Simulation summary

MACE-MPA-0 (machine-learned potential) gives zinc blende Si0.5Ge0.5 (-1% biaxial strain in the (001) plane) a V/N of 21.5 Å3/atom.
Experimentally, unstrained Sb2O5 (C2/c) has a volume of 11.37 Å³/atom (diffraction). r²SCAN predicts that Sb2O5 [P21/c, monoclinic] (+0.8% biaxial strain in the (100) plane) has a V/N of 11.6 Å3/atom.
DFT-LDA predicts that LiFeNbO4 [Imma] (+1.2% uniaxial strain along [100]) has a V/N of 10.7 Å3/atom.
SevenNet-l3i5 (machine-learned potential) gives La5YO9 [P3m1] a V/N of 16.2 Å3/atom.
r²SCAN predicts that Hf3Si2 [P4/mbm, tetragonal] has a V/N of 17.9 Å3/atom.
SevenNet-0 (machine-learned potential) predicts that stannite Cu2HgSiTe4 [I-42m, tetragonal] has a V/N of 28.7 Å3/atom.
PET-OMat-S (machine-learned potential) gives Co8BN [P-42m, tetragonal] a V/N of 10.6 Å3/atom.
PET-OMat-S (machine-learned potential) predicts that Sb7Br3 [C2/m, monoclinic] (at 3 GPa) has a V/N of 28.5 Å3/atom.